Formula  Space group  Case  Theory  Mean atomic volume [A^3/atom]  observed
ScNbCo4  #216  (110) in-plane biaxial strain of +1%  PBEsol  12.6  -
ZrCu3S4  P-43m  -  optB88-vdW  21.6  -
GeSi7C2  #160  P = 2 GPa  HSE12s  15.9  -
CaZr2Ir2  I4/mmm  -  LDA  21.3  -
Rb2GaH5  #107  -  r²SCAN  18.2  -
PbSiGe2  #12  -  r2SCAN+rVV10  25.8  -
NaLiMgTe2  #156  -  MS1  28.4  -
TeO3  R-3c  -  r2SCAN+rVV10  11.3  volume = 11.35 Å³/atom (diffraction)
NaGaSe2  #122  -  r2SCAN+D3(BJ)  25.7  -
MgZnHfTiN4  #10  -  PBEsol  10.4  -
zinc-blende BeO  -  -  r²SCAN  6.8  BeO (P63mc): volume = 6.90 Å³/atom (diffraction)
NaLiIn2Se4  #82  -  r²SCAN  28.6  -